First-principles data

At the rev-vdW-DF2 level, MoSeTe (P-6m2) shows an atomic volume of 23 Å³ per atom.
According to rigid-ion Morse (force field), O4SiSn (P-421m) has an atomic volume of 10 Å³ per atom.
At the PBEsol level, HfSe8Ti2Zr (C222) (under biaxial strain of -1.5% in the (010) plane) shows an atomic volume of 23 Å³ per atom.
At the PBE level, Co2Fe5Ni2Pd (P4/mmm) (-1.5% uniaxial deformation along [001]) shows an atomic volume of 12 Å³ per atom.
In the lab, unstrained Ga2Y (P6/mmm) shows a volume of 21.05 Å³/atom (diffraction). According to PBEsol, Ga2Y (P6/mmm) (-3% uniaxial deformation along [0001]) has an atomic volume of 20 Å³ per atom.
At the PBEsol level, Cd3Se2Te2Zn (Pm) (under biaxial strain of -1.5% in the (001) plane) shows an atomic volume of 29 Å³ per atom.
According to PBE+U, Ba2CaCr2O7 (Cmcm) has an atomic volume of 13 Å³ per atom.
When unstrained GeO4Zr (I41/a) is measured, the volume is 10.41 Å³/atom (diffraction). According to rigid-ion Morse (force field), GeO4Zr (I-4m2) (under biaxial strain of +3% in the (110) plane) (remark: doubtful: it relaxed to a cell whose proportions differ from the given one's by over 8%) has an atomic volume of 13 Å³ per atom.
As measured, unstrained CdAs2O6 (P-31m) has a volume of 10.91 Å³/atom (293 K, diffraction). At the PET-OMAD-S (machine-learned potential) level, CdAs2O6 (P-31m) (+2% biaxial strain in the (0001) plane) shows an atomic volume of 12 Å³ per atom.
At the PET-OMat-S+D3(BJ) (machine-learned potential) level, BaPbTi2O6 (Pm) shows an atomic volume of 13 Å³ per atom.
According to PBE+D3(BJ), AlPS2Te2 (C2) has an atomic volume of 28 Å³ per atom.
According to PBEsol, CHfN2Nb2 (Imm2) (-1.2% uniaxial deformation along [010]) has an atomic volume of 11 Å³ per atom.